At the HSE06 hybrid DFT level, B₂BaHfO₆ [R3̄c] shows a V/N of 13 Å³/atom. When B2BaHfO6 (R3c) is measured, the volume is 13.00 Å³/atom (295 K, diffraction). According to r2SCAN meta-GGA, Li5CN3 [R32] has a magnetic moment per atom of 0.0 μ_B/atom. According to r2SCAN+U+rVV10, MnO (manganese oxide) [P6₃/mmc] has a maximum local magnetic moment of 4.23 μ_B, a magnetic polarization J of 0.00 T and an E(lowest non-FM order) − E(FM) of -94 meV per magnetic atom. Experiment gives MnO (Fm-3m) an ordered moment of 5 μB (for Mn, neutron diffraction). At the r2SCAN meta-GGA level, AsIrSb [P2₁/c] shows an E_form of -0.5 eV per atom. At the r2SCAN meta-GGA level, MnO₉P₃Tl [Pnma] shows a computed band gap of 3.5 eV. At the r2SCAN meta-GGA level, rhodochrosite (MnCO3) [R-3c] shows a magnetic moment per atom of 0.0 μ_B/atom. At the r2SCAN+rVV10 level, AcCuCl4 [P4/nbm] shows an E_form of -2.1 eV per atom. According to LAK, Be₄Na₂P₂Si [I4/mmm] has an E_form of -0.3 eV per atom.